{"compound": "BiSbTe3", "space_group": "P2/m", "method": "PET-OMat-S+D3(BJ) (machine-learned potential)", "remark": "without LO-TO splitting", "ω_max(Γ) [cm⁻¹]": 153, "experimental value": "BiSbTe3 (alloy, R-3m): highest zone-centre phonon 155.5 cm⁻¹ (Raman)"}
{"compound": "Pb5Se4Te", "space_group": "R-3m", "method": "DFT-PBEsol", "remark": "without LO-TO splitting", "ω_max(Γ) [cm⁻¹]": 145}
{"compound": "RuFe2", "space_group": "Fmmm", "method": "DFT-PBE", "remark": "without LO-TO splitting", "ω_max(Γ) [cm⁻¹]": 273}
{"compound": "SnCdO3", "space_group": "C2/m", "method": "MACE-MPA-0+D3(BJ) (machine-learned potential)", "remark": "without LO-TO splitting", "ω_max(Γ) [cm⁻¹]": 641}
{"compound": "CdMnTe2", "space_group": "P-3m1", "method": "DFT (LDA)", "remark": "without LO-TO splitting", "ω_max(Γ) [cm⁻¹]": 154}
{"compound": "WTiO5", "space_group": "Pmn21", "method": "DFT-PBE", "remark": "without LO-TO splitting", "ω_max(Γ) [cm⁻¹]": 956}
{"compound": "SnZrS4", "space_group": "P2/m", "method": "PBE+D3(BJ)", "remark": "without LO-TO splitting", "ω_max(Γ) [cm⁻¹]": 328}
{"compound": "Al2Ga2InP5", "space_group": "Imm2", "method": "DFT-PBEsol", "remark": "without LO-TO splitting", "ω_max(Γ) [cm⁻¹]": 446}
{"compound": "NbRuSr2O6", "space_group": "I4/m", "method": "DFT-PBEsol", "remark": "without LO-TO splitting", "ω_max(Γ) [cm⁻¹]": 799}
{"compound": "Fe2SbAsS2", "space_group": "P-1", "method": "MACE-MPA-0 (machine-learned potential)", "remark": "without LO-TO splitting", "ω_max(Γ) [cm⁻¹]": 396}
{"compound": "AlIn2Cu3O6", "space_group": "C2/m", "method": "DFT-PBEsol", "remark": "without LO-TO splitting", "ω_max(Γ) [cm⁻¹]": 689}
{"compound": "Mg4Zn3O7", "space_group": "C2/m", "method": "DFT-PBE", "remark": "without LO-TO splitting", "ω_max(Γ) [cm⁻¹]": 544}
{"compound": "AlScO3", "space_group": "R3c", "method": "SevenNet-0 (machine-learned potential)", "remark": "without LO-TO splitting", "ω_max(Γ) [cm⁻¹]": 693}
{"compound": "In4Au", "space_group": "Ccce", "method": "SevenNet-0 (machine-learned potential)", "remark": "without LO-TO splitting", "ω_max(Γ) [cm⁻¹]": 108}
{"compound": "SnZnO3", "space_group": "C2/m", "method": "DFT-PBEsol", "remark": "without LO-TO splitting", "ω_max(Γ) [cm⁻¹]": 663}
{"compound": "ZrCdY2O6", "space_group": "P21/c", "method": "DFT-PBE", "remark": "without LO-TO splitting", "ω_max(Γ) [cm⁻¹]": 685}
{"compound": "Ga2CO", "space_group": "P3m1", "method": "DFT-PBE", "remark": "without LO-TO splitting", "ω_max(Γ) [cm⁻¹]": 632}
{"compound": "RuCoAl2", "space_group": "P4/mmm", "method": "PET-OMat-S (machine-learned potential)", "remark": "without LO-TO splitting", "ω_max(Γ) [cm⁻¹]": 365}
{"compound": "TiSrBaO4", "space_group": "I4mm", "method": "SevenNet-l3i5 (machine-learned potential)", "remark": "without LO-TO splitting", "ω_max(Γ) [cm⁻¹]": 529}
{"compound": "Ni2Pd3PtSi3", "space_group": "Amm2", "method": "MACE-MPA-0 (machine-learned potential)", "remark": "without LO-TO splitting", "ω_max(Γ) [cm⁻¹]": 378}
{"compound": "Zr2Hf2CN3", "space_group": "R3m", "method": "PET-OMat-S (machine-learned potential)", "remark": "without LO-TO splitting", "ω_max(Γ) [cm⁻¹]": 596}
{"compound": "PdCo3", "space_group": "Imm2", "method": "MACE-MPA-0 (machine-learned potential)", "remark": "without LO-TO splitting", "ω_max(Γ) [cm⁻¹]": 245}
{"compound": "WHfN2", "space_group": "P-6m2", "method": "SevenNet-l3i5 (machine-learned potential)", "remark": "doubtful: it relaxed to a cell whose proportions differ from the given one's by over 8%; without LO-TO splitting", "ω_max(Γ) [cm⁻¹]": 876}
{"compound": "AlRu2Ta", "space_group": "P4/mmm", "method": "MACE-MPA-0 (machine-learned potential)", "remark": "without LO-TO splitting", "ω_max(Γ) [cm⁻¹]": 352}
{"compound": "Bi2Sb4Se6Te3", "space_group": "C2/m", "method": "PET-OMat-S+D3(BJ) (machine-learned potential)", "remark": "without LO-TO splitting", "ω_max(Γ) [cm⁻¹]": 177}
{"compound": "NbTa2C3", "space_group": "P-3m1", "method": "DFT-PBE", "remark": "without LO-TO splitting", "ω_max(Γ) [cm⁻¹]": 650}
{"compound": "W3Fe", "space_group": "Fm-3m", "method": "MACE-MPA-0 (machine-learned potential)", "remark": "without LO-TO splitting", "ω_max(Γ) [cm⁻¹]": 216}
{"compound": "FeNi3ZnAl3", "space_group": "P4mm", "method": "DFT-PBE", "remark": "without LO-TO splitting", "ω_max(Γ) [cm⁻¹]": 369}
{"compound": "MoHfC", "space_group": "P3m1", "method": "MACE-MPA-0 (machine-learned potential)", "remark": "without LO-TO splitting", "ω_max(Γ) [cm⁻¹]": 476}
{"compound": "TiPtSi2", "space_group": "P21/m", "method": "PET-OMAD-S (machine-learned potential)", "remark": "without LO-TO splitting", "ω_max(Γ) [cm⁻¹]": 385}
{"compound": "AgCo", "space_group": "P-6m2", "method": "PET-OMat-S (machine-learned potential)", "remark": "without LO-TO splitting", "ω_max(Γ) [cm⁻¹]": 213}
{"compound": "Bi4S3Se3", "space_group": "C2/m", "method": "MACE-MPA-0+D3(BJ) (machine-learned potential)", "remark": "without LO-TO splitting", "ω_max(Γ) [cm⁻¹]": 248}